First-principles data

formula & symmetry & system & observed & theory & V/N [Å3/atom] \\
\hline
Al3PSb2 & Imm2 & - & - & DFT-LDA & 25 \\
ordered Ba0.5Ca0.5S & R-3m & +1.6% biaxial strain in the (0001) plane & - & GGA-PBEsol & 27 \\
iridium & Cmcm & - & Ir (Fm-3m): volume 14.15 Å³/atom (diffraction) & GGA-PBEsol & 14 \\
CoCu & Amm2 & - & - & EAM (force field) & 11 \\
aluminum phosphide & P-6m2 & - & - & GGA-PBEsol & 16 \\
gallium niobate & C2/m & +4.5% biaxial strain in the (010) plane & unstrained GaNbO4 (C2): volume 12.59 Å³/atom (diffraction) & r2SCAN+rVV10 & 13 \\
BiPO4 & Cmcm & at 4 GPa & BiPO4 (P21/m) at ambient pressure: volume 13.44 Å³/atom (diffraction) & r²SCAN & 13 \\
Nb2Ti2GeSi & P4mm & - & - & BEEF-vdW & 16 \\
BaGaAlSe4 & P4/nbm & +0.75% biaxial strain in the (001) plane & - & rev-vdW-DF2 & 30 \\
SnSi2 & P3m1 & +2.4% biaxial strain in the (0001) plane & - & N12 & 25 \\
In2GaBP4 & Pmm2 & - & - & GGA-PBEsol & 20 \\
beta-beryllium oxide & - & - & volume 6.97 Å³/atom (diffraction) & Tersoff (force field) & 8 \\